{"compound": "SnAgNb4C2(11-20) surface", "space_group": "P-6m2", "system": "7.9 Å film", "method": "HSE", "remark": "doubtful: it includes the strain energy of another functional's geometry", "specific surface energy [J m⁻²]": 2.20}
{"compound": "RhAsP(100) surface", "space_group": "P21", "system": "16.2 Å film", "method": "HSE", "E_vac − E_VBM [eV]": 5.43}
{"compound": "V2Ta4Si5", "space_group": "C2/c", "system": "substitutional Ge on the Si site (Ge(Si)) (next to 3 Si, 5 Ta and 2 V), 1 in 20", "method": "r2SCAN+SOC", "remark": "doubtful: it includes the strain energy of another functional's geometry", "energy of substitution [eV]": 0.58}
{"compound": "Cd4Mg2SeTe5", "space_group": "Pmm2", "system": "neutral Te vacancy (V(Te)) (site 4 of 5), 24-atom cell", "method": "r²SCAN", "avg. 1NN radial relaxation around the defect (+ outward, − inward) [angstrom]": -0.220, "largest atomic shift in the host crystal [angstrom]": 1.282}
{"compound": "Ca2SCl2", "space_group": "R-3m", "system": "2D slab, 1 layer", "method": "r2SCAN+D4", "remark": "doubtful: it includes the strain energy of another functional's geometry", "formation energy per atom [eV atom⁻¹]": -2.62}
{"compound": "SnGa5Ti4(110) surface", "space_group": "P4/m", "system": "9.0 Å film", "method": "MACE-MPA-0 (machine-learned potential)", "specific surface energy [J m⁻²]": 1.72}
{"compound": "Pt3NaO4", "space_group": "Pm-3n", "system": "substitutional Mn on the Pt site (Mn(Pt)), 1 in 12", "method": "PBEsol+DMFT", "max. long-lived d moment (PM state) [μ_B]": 3.728, "highest instantaneous on-site magnetic moment of the d electrons [μ_B]": 3.841}
{"compound": "K2Ca2SbBi", "space_group": "P4mm", "system": "substitutional Te on the Bi site (Te(Bi)), 1 in 4", "method": "optB88-vdW", "remark": "doubtful: the moment doesn't fit the electron count, so bands are partly filled on this k-mesh", "total magnetization of the cell [μ_B]": 0.667, "highest spin moment of any atom [μ_B]": 0.062}
{"compound": "Ta2Co3Al3", "space_group": "P-4m2", "system": "Fe substituting for Co (next to 6 Al, 2 Co and 4 Ta), 1 in 12", "method": "r²SCAN", "electronic density of states near the Fermi level (within about 0.4 eV) [states/eV per atom]": 0.651, "spin polarisation of the electronic states near the Fermi level [%]": -23.94, "total magnetization of the cell [μ_B]": 19.68, "highest spin moment of any atom [μ_B]": 2.623}
{"compound": "Gd2B3C2", "space_group": "Cmmm", "method": "HSE", "net magnetization [Bohr magnetons per atom]": 2.06}
{"compound": "Al2In3P5", "space_group": "Cm", "system": "substitutional Pb on the Al site (Pb(Al)) (site 1 of 2), 1 in 6", "method": "r²SCAN", "calculated energy separation between the highest filled and lowest empty states [eV]": 0.000}
{"compound": "FeRbCs2F6", "space_group": "Fm-3m", "system": "neutral F vacancy (V(F)), 30-atom cell", "method": "r2SCAN+rVV10", "total magnetization of the cell [μ_B]": 14}
{"compound": "BiTi3(101) surface", "space_group": "I4/mcm", "system": "11.8 Å film", "method": "r2SCAN+D3(BJ)+SOC", "remark": "doubtful: it includes the strain energy of another functional's geometry", "specific surface energy [J m⁻²]": 1.74}
{"compound": "KNaZnSe2", "space_group": "C2/c", "system": "(001) surface, 8.1 Å film", "method": "LDA", "conduction band minimum below the vacuum level [eV]": 2.66}
{"compound": "Li2O", "space_group": "P42/mnm", "system": "substitutional N on the O site (N(O)), 1 in 8", "method": "PBE0", "calculated max. energy gap near E_F [eV]": 3.040, "calculated energy separation between the highest filled and lowest empty states [eV]": 3.040, "total magnetization of the cell [μ_B]": 1, "highest spin moment of any atom [μ_B]": 0.580, "experimental value": "undoped Li2O (Fm-3m): band gap 8.0 eV"}
{"compound": "Ir4Fe5", "space_group": "I4/mmm", "method": "r²SCAN", "remark": "not the ground state", "electronic density of states near the Fermi level (within about 0.4 eV) [states/eV per atom]": 0.916, "spin polarisation of the electronic states near the Fermi level [%]": -6.23, "G_VRH [GPa]": 90.83, "Young's modulus (Voigt–Reuss–Hill average) [GPa]": 240.4, "elastic stiffness constant C11 [GPa]": 348.6, "elastic stiffness constant C12 [GPa]": 131.7}